Calculated properties

r2SCAN+U run on Mg30CoVO32 (P4/mmm) finished: magnetic moment at the Co site = 2.58 μB, magnetic moment at the V site = -2.19 μB
DFT (r2SCAN) run on trigonal BaInO6Te (P312, no. 149) finished: magnetic moment at the O site = 0.16 μB
DFT (r2SCAN) run on D019 Fe3Sn (P63/mmc) finished: magnetic moment at the Fe site = 2.78 μB, magnetic moment at the Sn site = -0.10 μB [experiment: ordered moment 2.27 μB (single crystal, for Fe, 2 K, SQUID saturation magnetisation per Fe)]
r2SCAN+rVV10 run on monoclinic CrPaSe4Tl2 (P2/m, no. 10) finished: magnetic moment at the Cr site = 3.62 μB, magnetic moment at the Pa site = 0.83 μB
r2SCAN+rVV10 run on La2Ru2I (P63/mmc) finished: magnetic moment at the Ru site = 0.66 μB
DFT (r2SCAN) run on Cs2RbAmF6 (R-3m) finished: magnetic moment at the Am site = 5.37 μB
DFT (r2SCAN) run on hexagonal Co3Pd (P63/mmc, no. 194) finished: magnetic moment at the Co site = 2.05 μB, magnetic moment at the Pd site = 0.28 μB
r2SCAN+rVV10 run on monoclinic Cl6HgRuTl (C2, no. 5) finished: magnetic moment at the Ru site = 0.71 μB
DFT (r2SCAN) run on Ca2YCu (P4mm) finished: magnetic moment at the Y site = 0.06 μB
DFT (r2SCAN) run on LaUBe26 (F432) finished: magnetic moment at the U site = 2.23 μB
r2SCAN+U run on monoclinic GaO5PbPu (C2/c, no. 15) finished: magnetic moment at the Pu site = 2.77 μB
r2SCAN+U run on YCrSbO6 (P-31c) finished: magnetic moment at the Cr site = 1.74 μB
r2SCAN+U run on monoclinic HLiO10P3V (P2/c, no. 13) finished: magnetic moment at the V site = 1.55 μB
r2SCAN+rVV10 run on monoclinic Br6ReTl (C2/c, no. 15) finished: magnetic moment at the Re site = 1.43 μB
DFT (r2SCAN) run on LaTaSn (P4/nmm) finished: magnetic moment at the La site = 0.23 μB, magnetic moment at the Ta site = -0.04 μB
DFT (r2SCAN) run on orthorhombic Cr3IrZr2 (Cmcm, no. 63) finished: magnetic moment at the Zr site = -0.21 μB
r2SCAN+rVV10 run on Rb2Ce2NpS6 (C2/m) finished: magnetic moment at the Ce site = 0.95 μB, magnetic moment at the Np site = 3.00 μB
r2SCAN+rVV10 run on orthorhombic AuBa2S5U (Cmc21, no. 36) finished: magnetic moment at the U site = 1.48 μB
DFT (r2SCAN) run on hexagonal Bi2CrHf3Zr3 (P-62m, no. 189) finished: magnetic moment at the Cr site = 2.56 μB
r2SCAN+rVV10 run on hexagonal Cl8OsRb3 (P63mc, no. 186) finished: magnetic moment at the Os site = 1.56 μB
r2SCAN+rVV10 run on CaScBi (I4/mmm) finished: magnetic moment at the Sc site = 0.54 μB
r2SCAN+rVV10 run on monoclinic CeCs3Pu2Se6 (C2/m, no. 12) finished: magnetic moment at the Ce site = 1.03 μB, magnetic moment at the Pu site = 4.84 μB
DFT (r2SCAN) run on rhombohedral ordered Zr0.75Ti0.25Fe2 (R3m, no. 160) finished: magnetic moment at the Ti site = -1.27 μB
DFT (r2SCAN) run on cubic Mg4ScY (F-43m, no. 216) finished: magnetic moment at the Y site = 0.16 μB, magnetic moment at the Sc site = 0.34 μB
r2SCAN+rVV10 run on triclinic C18H20MnN4O8 (P-1, no. 2) finished: magnetic moment at the Mn site = 4.15 μB
DFT (r2SCAN) run on monoclinic Fe2Ni5Pd2 (C2/m, no. 12) finished: magnetic moment at the Fe site = 3.21 μB, magnetic moment at the Pd site = 0.28 μB
r2SCAN+U run on MgMnV4O12 (C2) finished: magnetic moment at the Mn site = 4.10 μB
DFT (r2SCAN) run on CaFe2Al (Pmma) finished: magnetic moment at the Ca site = -0.09 μB, magnetic moment at the Al site = -0.09 μB
r2SCAN+U run on monoclinic CeCl6Hg2In3 (C2/m, no. 12) finished: magnetic moment at the Ce site = 0.99 μB
r2SCAN+U run on monoclinic NiO4P (C2, no. 5) finished: magnetic moment at the Ni site = 1.17 μB
DFT (r2SCAN) run on Pu2P3N7 (P21212) finished: magnetic moment at the Pu site = 4.42 μB
DFT (r2SCAN) run on hexagonal Ir3Ni3Ru (P63/m, no. 176) finished: magnetic moment at the Ni site = 0.58 μB, magnetic moment at the Ir site = 0.17 μB